At the DFT-HSE06 level, scheelite-type VLuO4 [I4_1/a, #88] shows a theoretical min. direct gap of 4.332 eV. Experimentally, VLuO4 (I41/amd) has a band gap of 3.79 eV (normal-incidence reflectance maximum).

At the DFT-r2SCAN level, Mg3N2 [R-3c, #167] shows an orientationally averaged electronic relative permittivity ε_r,∞ of 5.402 and a mean long-wavelength refractive index of 2.324. Experiment gives Mg3N2 (Ia-3) a refractive index of 2.3 (film, at 886 nm, spectroscopic ellipsometry).

According to DFT-HSE06, TaAu2 [P6/mmm] has a V/N of 17.1 Å^3/atom.

According to DFT-PBEsol, AlGa4N4As [Imm2, #44] has a heat of formation of -0.54 eV per atom.

At the DFT-PBEsol level, WTa2CN2 [Pm, #6] shows a heat of formation of -0.76 eV per atom.

At the DFT-HSE06 level, GaAlNa2Se4 [I-42m, #121] shows a theoretical min. direct gap of 3.268 eV.

At the PET-OMAD-S (machine-learned potential) level, TiNi martensite (+1% [100] uniaxial strain) shows an elastic strain energy of 0.108 meV atom⁻¹ and a σ (uniaxial, tension positive) of 0.907 GPa.

At the DFT-PBEsol level, LaNa2O6I [R-3, #148] (under biaxial strain of +2% in the (11-20) plane) shows a frequency of the lowest Γ-point optical mode (negative values denote imaginary frequencies) of 62.20 1/cm, an orientationally averaged electronic relative permittivity ε_r,∞ of 3.735 and a mean long-wavelength refractive index of 1.933.